Computed values

1. VWGe2Si2 (space group P4mm): WC average DOS within approximately ±0.2 eV of the Fermi level 0.338 states/eV per atom
2. NbWAl (space group I4mm), in the VWAl lattice: AM05 average DOS within approximately ±0.2 eV of the Fermi level 0.549 states/eV per atom, Fermi-surface average of vF 4.089 10⁵ m/s
3. ordered Sn0.5Ge0.25Si0.25 (space group C2), +2.4% uniaxial deformation along [100]: r²SCAN average DOS within approximately ±0.2 eV of the Fermi level 0.010 states/eV per atom, E_strain 4.800 meV per atom, stress along the uniaxial loading direction (positive for tension) 2.272 GPa
4. Zn2AuCu (space group P4/mmm), on the lattice of Pt2AuCu: r²SCAN+D3(BJ) average DOS within approximately ±0.2 eV of the Fermi level 0.261 states/eV per atom, Fermi-surface average of vF 10.14 10⁵ m/s
5. W3NbC2N2 (space group Pmm2): PBEsol+SOC average DOS within approximately ±0.2 eV of the Fermi level 0.261 states/eV per atom
6. MgLaScCd (space group F-43m), -1% uniaxial deformation along [100]: LDA average DOS within approximately ±0.2 eV of the Fermi level 1.170 states/eV per atom, Fermi-surface average of vF 2.635 10⁵ m/s, E_strain 0.402 meV per atom, stress along the uniaxial loading direction (positive for tension) -0.538 GPa
7. Pb3SiGe4 (space group Amm2): GGA-PBEsol average DOS within approximately ±0.2 eV of the Fermi level 0.179 states/eV per atom, GH 20.10 GPa, isotropic Young's modulus in the Voigt–Reuss–Hill (VRH) scheme 52.77 GPa, Hill-averaged Poisson ratio 0.313, polycrystalline longitudinal elastic wave velocity vl 3.297 km s⁻¹, transverse acoustic velocity vT in polycrystalline form 1.721 km s⁻¹
8. TiNbSi4 (space group F222): HSE12s average DOS within approximately ±0.2 eV of the Fermi level 0.209 states/eV per atom
9. MnHgSe2 (space group R-3m): WC average DOS within approximately ±0.2 eV of the Fermi level 0.353 states/eV per atom, Fermi-surface average of vF 3.429 10⁵ m/s, spin polarization P close to the Fermi level -37.38 %, largest atomic spin magnetic moment 2.592 μ_B
10. TiNiSi2 (space group P4/nmm): r²SCAN average DOS within approximately ±0.2 eV of the Fermi level 0.686 states/eV per atom, GH 98.07 GPa, isotropic Young's modulus in the Voigt–Reuss–Hill (VRH) scheme 238.8 GPa, stiffness matrix element C11 264.9 GPa, stiffness matrix element C12 104.8 GPa, stiffness matrix element C13 85.23 GPa
11. B1 indium(III) nitride: vdW-DF3-opt2 average DOS within approximately ±0.2 eV of the Fermi level 0.048 states/eV per atom
12. Zr2MoSi6 (space group C222): LDA average DOS within approximately ±0.2 eV of the Fermi level 0.263 states/eV per atom
13. Sr2Ag (space group Pnnm), 1 GPa: r²SCAN+SOC average DOS within approximately ±0.2 eV of the Fermi level 0.685 states/eV per atom
14. Mn2FeSn (space group F-43m): rMGGAC (remark: doubtful) average DOS within approximately ±0.2 eV of the Fermi level 0.639 states/eV per atom, Fermi-surface average of vF 2.672 10⁵ m/s, spin polarization P close to the Fermi level 1.46 %, largest atomic spin magnetic moment 3.902 μ_B
15. barium pernitride (space group C2/c): r²SCAN+SOC average DOS within approximately ±0.2 eV of the Fermi level 0.474 states/eV per atom
16. Mo2IrSi3 (space group P4/mmm): HSE03 average DOS within approximately ±0.2 eV of the Fermi level 0.530 states/eV per atom
17. VZn2 (space group P6/mmm), in the VCu2 lattice: MS2 average DOS within approximately ±0.2 eV of the Fermi level 0.696 states/eV per atom, Fermi-surface average of vF 3.723 10⁵ m/s, spin polarization P close to the Fermi level 34.85 %, largest atomic spin magnetic moment 1.275 μ_B
18. In2AsN (space group P4/mmm), 4 GPa: HSE average DOS within approximately ±0.2 eV of the Fermi level 0.283 states/eV per atom, Fermi-surface average of vF 5.942 10⁵ m/s
19. Ti2V2N3 (space group C2/m): rSCAN average DOS within approximately ±0.2 eV of the Fermi level 0.544 states/eV per atom
20. ordered LaP0.25As0.25Sb0.5 (space group P2/m), -0.5% uniaxial deformation along [001]: rev-vdW-DF2 average DOS within approximately ±0.2 eV of the Fermi level 0.138 states/eV per atom
21. Al3Ti3In2 (space group Amm2), in the Mg3Ti3In2 lattice: BEEF-vdW average DOS within approximately ±0.2 eV of the Fermi level 0.810 states/eV per atom, spin polarization P close to the Fermi level -6.33 %, largest atomic spin magnetic moment 0.317 μ_B
22. TaMoPt4 (space group Pmmm): r²SCAN average DOS within approximately ±0.2 eV of the Fermi level 0.548 states/eV per atom
23. TaNi (space group P4/mmm): WC average DOS within approximately ±0.2 eV of the Fermi level 0.947 states/eV per atom, Fermi-surface average of vF 4.442 10⁵ m/s
24. Os2O5 (space group C2/m): HSE03 average DOS within approximately ±0.2 eV of the Fermi level 0.193 states/eV per atom
25. PdCoO2 delafossite, +1.5% [1-100] uniaxial strain, lateral dimensions fixed: HSE average DOS within approximately ±0.2 eV of the Fermi level 0.078 states/eV per atom, E_strain 2.569 meV per atom, stress along the uniaxial loading direction (positive for tension) 5.382 GPa
26. L10 CoPt, +1% uniaxial deformation along [001]: r²SCAN average DOS within approximately ±0.2 eV of the Fermi level 0.742 states/eV per atom, Fermi-surface average of vF 4.682 10⁵ m/s, spin polarization P close to the Fermi level -59.98 %, largest atomic spin magnetic moment 2.165 μ_B, E_strain 0.973 meV per atom, stress along the uniaxial loading direction (positive for tension) 2.036 GPa [measured: CoPt (P4/mmm): ordered moment 1.7 μB (for Co, on a powder)]
27. Cu2AlSi2 (space group P-3m1): optB86b-vdW average DOS within approximately ±0.2 eV of the Fermi level 0.352 states/eV per atom
28. TaW2MoP4 (space group C2): WC average DOS within approximately ±0.2 eV of the Fermi level 0.501 states/eV per atom
29. Y3Al (space group Pm-3m): GGA-PBEsol average DOS within approximately ±0.2 eV of the Fermi level 1.189 states/eV per atom, Fermi-surface average of vF 3.044 10⁵ m/s, GH 35.19 GPa, isotropic Young's modulus in the Voigt–Reuss–Hill (VRH) scheme 86.47 GPa, stiffness matrix element C11 90.15 GPa, stiffness matrix element C12 34.56 GPa
30. ZrMoNi2Ge4 (space group P4mm): HSE average DOS within approximately ±0.2 eV of the Fermi level 0.285 states/eV per atom, spin polarization P close to the Fermi level -14.55 %, largest atomic spin magnetic moment 0.562 μ_B
31. ZnGeAs2 (space group R3m), on the lattice of ZnSnAs2: PBEsol+D3(BJ) average DOS within approximately ±0.2 eV of the Fermi level 0.181 states/eV per atom, Fermi-surface average of vF 4.491 10⁵ m/s
32. TiNiPtAl (space group F-43m), at 8 GPa: SCAN average DOS within approximately ±0.2 eV of the Fermi level 0.723 states/eV per atom, Fermi-surface average of vF 3.372 10⁵ m/s